Computed values

| Compound | Symmetry | Case | observed | Functional | Remark | Result |
|---|---|---|---|---|---|---|
| trigonal ordered Mg2Sn0.5Si0.5O4 | P3m1, no. 156 | - | - | rigid-ion Morse (force field) | - | elastic stiffness constant C11 107.9 GPa; elastic stiffness constant C12 92.34 GPa; elastic stiffness constant C13 61.81 GPa; elastic stiffness constant C33 263.3 GPa; elastic stiffness constant C44 20.94 GPa |
| monoclinic InPdAu | C2/m, no. 12 | - | - | DFT (LDA) | - | calculated energy band gap 0.00 eV |
| orthorhombic RhV | Cmmm, no. 65 | - | - | DFT (r2SCAN) | - | density of states within about 0.2 eV of the Fermi energy 0.585 states/eV per atom; average band velocity magnitude at EF 3.157 10⁵ m/s; unscreened plasma energy averaged over polarisation directions 3.788 eV; (ρλ)_avg over directions 14.85 10⁻¹⁶ Ω m² |
| γ-InSe | R3m, no. 160 | under +1.12% shear between [1-100] and [11-20] | - | PET-OMat-S+D3(BJ) (machine-learned potential) | - | energy difference ΔE with respect to the unstrained lattice 0.205 meV/atom; shear stress σs 0.216 GPa |
| Sn2MgO2Cl2 | C2/m | - | - | rVV10 | - | calculated minimum vertical band gap 2.322 eV |
| triclinic AuPbSnBr7 | P1, no. 1 | - | - | DFT (PBEsol) | doubtful | orientationally averaged electronic relative permittivity εr,∞ 6.403; polarization-averaged long-wavelength refractive index 2.530 |
| wurtzite MgTe | P63mc, no. 186 | - | band gap 3.49 eV (β, wurtzite, direct) | GW (G0W0 from r2SCAN) | - | calculated energy band gap 3.97 eV |
| rhombohedral PbB2HfS6 | R-3, no. 148 | - | - | MACE-MPA-0 (machine-learned potential) | - | elastic stiffness constant C44 19.50 GPa; Poisson's ratio (Hill) 0.322; longitudinal wave velocity of the polycrystalline aggregate 4.352 km/s; polycrystalline transverse sound velocity 2.228 km/s; θD^el 265.3 K |
| rhombohedral Sc3C | R-3c, no. 167 | - | - | DFT (r2SCAN) | - | formation enthalpy -0.37 eV atom⁻¹ |
| tetragonal Au3Fe | I4/mmm, no. 139 | - | Au3Fe (alloy, Fm-3m): saturation moment per atom 0.725 μB | DFT (LDA) | - | magnetic moment 0.78 Bohr magnetons per atom |
| Cu2B2STe2Se | C2 | - | - | DFT (PBEsol) | doubtful | orientationally averaged electronic relative permittivity εr,∞ 11.22; polarization-averaged long-wavelength refractive index 3.350 |
| rhombohedral SnPb2Br6 | R-3m, no. 166 | pressure: 1 GPa | - | DFT (LDA) | - | lowest optical phonon frequency at Γ (imaginary shown as negative) 21.15 cm-1 |
| orthorhombic AuY2Ge | Amm2, no. 38 | - | - | PET-OMat-S (machine-learned potential) | - | atomic volume 24.0 Å3/atom |
| tetragonal Ga2LaGe2 | I4/mmm, no. 139 | - | - | HISS | - | density of states within about 0.2 eV of the Fermi energy 0.268 states/eV per atom |
| tetragonal SnHgAg2S4 | I-42m, no. 121 | under uniaxial strain of +0.5% in the [001] direction | unstrained SnHgAg2S4 (wurtzite-stannite, Pmn21): band gap 1.32 eV | HISS | - | calculated energy band gap 1.55 eV |
| rhombohedral In3VZr2 | R-3m, no. 166 | - | - | DFT (PBEsol) | - | magnetic moment 0.14 Bohr magnetons per atom |